DFT results

| Formula | Space group | Case | Method | Result | lab value |
|---|---|---|---|---|---|
| RuCo5Cu2 | Immm | +4.5% shear strain between [001] and [100] | r2SCAN | net magnetization 1.35 μ_B/atom | - |
| Sn<sub>3</sub>S<sub>2</sub>Se<sub>4</sub> | No. 156 | - | PET-MAD-S 1.6+D3(BJ) (machine-learned potential) | atomic volume 25.0 A^3/atom | - |
| CuCN<sub>2</sub> | No. 194 | - | r2SCAN | electronic DOS in a window of about ±0.2 eV centered on the Fermi energy 0.700 states/eV per atom | - |
| TiMnCo<sub>6</sub> | No. 123 | biaxially strained by +1.5% in the (001) plane | PBEsol+DMFT | calculated band-gap energy 0.00 eV | - |
| ordered Rb<sub>0.5</sub>Li<sub>1.5</sub>S | No. 12 | (100) in-plane biaxial strain of +2.25%, no out-of-plane cell relaxation | r2SCAN | E(ε) − E(0) 3.163 meV/atom; average of the two in-plane principal stresses (tension taken as positive) 1.327 GPa | - |
| VRh | No. 123 | pressure: 9 GPa | SCAN | atomic volume 12.8 A^3/atom | VRh (P4/mmm) at ambient pressure: volume = 13.58 Å³/atom (diffraction) |
| B20 CoSi | - | - | PBEsol | aggregate compressional wave velocity V<sub>P</sub> 7.751 km s⁻¹; polycrystalline transverse sound velocity 4.319 km s⁻¹; Debye temperature from elastic constants 653.0 K | Debye temperature = 625 K (B20, from elastic constants) |
| NiPdAuZn3 | I4/mmm | +0.75% biaxial strain in the (110) plane | PET-OMAD-S (machine-learned potential) | atomic volume 13.5 A^3/atom | - |
| ZnSe2 | Fm-3m | - | r2SCAN | atomic volume 21.4 A^3/atom | - |
| Sc<sub>2</sub>MnNi<sub>3</sub> | No. 65 | ε = +1.6% along [001], all other strain components zero | LDA | net magnetization 0.64 μ_B/atom | - |
| SnB2VO6 | R-3 | -0.8% uniaxial strain along [0001] | OFR2 | largest atomic spin magnetic moment 0.999 μB | - |
| TlRhS<sub>2</sub> | No. 160 | - | r2SCAN | density 7.548 g/cm³; average nearest-neighbour interatomic distance 2.592 Å; unit cell dimension a 3.625 Å; cell parameter along the c axis 21.54 Å; average nearest-neighbor distance at the 16-coordinate Tl site 3.564 Å | - |